When vanadium substituting for Sr in SrAl4O7 (strontium dialuminate) in No. 15 (1 in 4) is calculated with PBEsol0, the calculated max. energy gap near E_F is 4.159 eV, the calculated occupied-unoccupied gap is 4.159 eV, the net magnetic moment of the simulation cell (spin only) is 3 μ_B and the maximum site-projected spin moment is 2.506 μ_B. When SrAl4O7 (C2/c) is measured, the optical gap is 5.11 eV (powder, doped with 15% Dy3+, combustion synthesis, UV absorption). We ran PBEsol on S_Cl in Sr2CN2ClBr in No. 8 (1 in 6) and found that its calculated max. energy gap near E_F is 3.661 eV and its calculated occupied-unoccupied gap is 0.227 eV. We ran r2SCAN0 on CaAl2SiO6 in Cc and found that its calculated max. energy gap near E_F is 7.863 eV and its calculated occupied-unoccupied gap is 7.863 eV. When Sn_Sc in zircon-type scandium orthovanadate (1 in 6) is calculated with PBE0, the calculated max. energy gap near E_F is 3.264 eV, the calculated occupied-unoccupied gap is 1.554 eV, the net magnetic moment of the simulation cell (spin only) is 1 μ_B and the maximum site-projected spin moment is 0.186 μ_B. Experimentally, undoped ScVO4 (I41/amd) has an optical gap of 3.49 eV (77 K, lowest band of the luminescence excitation spectrum). We ran MN15 on Cl_Se in Fr2PdSe2 in No. 71 (1 in 14) and found that its calculated max. energy gap near E_F is 2.700 eV, its calculated occupied-unoccupied gap is 2.700 eV, its net magnetic moment of the simulation cell (spin only) is 1 μ_B and its maximum site-projected spin moment is 0.479 μ_B. We ran HSE03 on vanadium substituting for Pt (site 1 of 2) in a sheet of TiSnPt2Se8 (1 in 6) and found that its calculated max. energy gap near E_F is 0.889 eV, its calculated occupied-unoccupied gap is 0.889 eV, its net magnetic moment of the simulation cell (spin only) is 1 μ_B and its maximum site-projected spin moment is 1.275 μ_B. We ran r²SCAN on B substituting for Si in Cu2HgSiS2Se2 in C2 (1 in 4) and found that its calculated max. energy gap near E_F is 0.529 eV and its calculated occupied-unoccupied gap is 0.000 eV. We ran GW (G0W0 from r2SCAN) on a neutral S vacancy (next to 1 Hg and 3 Zn) in HgZnS2 in R3m (28-atom cell) and found that its calculated max. energy gap near E_F is 1.634 eV and its calculated occupied-unoccupied gap is 1.634 eV. When stannite Cu2CdSnS4 in I-42m is calculated with r2SCAN0 (remark: doubtful), the calculated max. energy gap near E_F is 1.913 eV. Experimentally, Cu2CdSnS4 (I-42m) has a band gap of 1.45 eV. When Sb_S (site 1 of 3) in In5Ga3Se5S3 in No. 156 (1 in 9) is calculated with r2SCAN+D3(BJ)-ATM, the calculated max. energy gap near E_F is 0.440 eV and the calculated occupied-unoccupied gap is 0.074 eV. When NaCaClBr2 in No. 63 is calculated with LAK, the calculated max. energy gap near E_F is 5.019 eV and the calculated occupied-unoccupied gap is 5.019 eV. We ran DD-RSH-CAM on Ba3TiSn2O9 in No. 164 and found that its calculated max. energy gap near E_F is 5.246 eV and its calculated occupied-unoccupied gap is 5.246 eV.